Calculated properties

1. BaCu$_{2}$P$_{4}$ (I4/mmm): MACE-MPA-0 (machine-learned potential) bulk modulus 63 GPa
2. Ga2AlAs3 (P3m1), at 4 GPa: r2SCAN meta-GGA (remark: doubtful: two programs disagree under PBEsol) lattice thermal conductivity along the c axis at 300 K 36.04 W/(m K)
3. Cu$_{6}$ZnGa (P$\bar{6}$m2): SCAN+rVV10 volume 11.7 Å³/atom
4. ZrMoSe3Te (P3m1), +4.5% shear strain between [1-100] and [0001]: r2SCAN+rVV10 lowest optical phonon at the zone centre (negative if imaginary) 18.45 cm⁻¹
5. Cd$_{2}$Pt$_{3}$Si (R$\bar{3}$m): HSE06 hybrid DFT shear modulus (Hill average) 61.91 GPa, Young's modulus (Hill average) 165.7 GPa, elastic constant C11 263.6 GPa, elastic constant C12 115.8 GPa, elastic constant C13 116.0 GPa, elastic constant C33 322.5 GPa
6. ZnAs$_{2}$ (Pna2$_{1}$): PET-MAD-S 1.6 (machine-learned potential) volume 23.3 Å³/atom; vs experiment: ZnAs2 (P21/c): volume 23.29 Å³/atom (diffraction)
7. SiGe$_{5}$N$_{8}$ (Cc): HSE06 hybrid DFT computed band gap 4.32 eV
8. ScGaN2 (P2/m), +1.2% biaxial strain in the (100) plane: DFT (PBEsol) energy relative to the unstrained cell 3.916 meV/atom, mean in-plane stress, positive in tension 4.936 GPa
9. AuCu$_{4}$In (P3m1): AM05 energy of formation 0.17 eV/atom
10. Cd$_{5}$SSe$_{2}$Te$_{2}$ (R3m): PET-OMAD-S (machine-learned potential) lowest optical phonon at the zone centre (negative if imaginary) 36.85 cm⁻¹
11. Ag6AsPS8 (Pm): HSE06 hybrid DFT computed band gap 1.82 eV
12. CaHe$_{2}$TiF$_{6}$ (Fm$\bar{3}$m): PBEsol+U computed smallest direct gap 5.004 eV